Simulation summary

[isotropic Eliashberg theory in PBEsol] Li2IrIn in #216: isotropic Migdal–Eliashberg critical temperature = 0.0 K
[r2SCAN] hexagonal AgNiO2 in #194: formation energy = -0.81 eV per atom
[r²SCAN+U] 2H-CuCoO2: cell volume per atom = 9.8 Å³/atom; vs lab value: CuCoO2 (R-3m): volume = 10.05 Å³/atom (diffraction)
[derived from r²SCAN and from Eliashberg theory (on PBEsol's linear response)] antifluorite Be2B in #225: Bc(0 K) = 67 mT
[r²SCAN+rVV10] Ag3TeI in Pmm2: average electron effective mass = 0.12 m₀
[r²SCAN+rVV10] K2SrBe2H8 in R-3m: formation energy = -0.44 eV per atom
[r²SCAN+rVV10] NaFeSe2 in #122: average electron effective mass = 1.97 m₀
[HSE06] BiCuS2 in #36: calculated band gap Eg = 1.34 eV; vs lab value: BiCuS2 (Pnma): band gap = 1.65 eV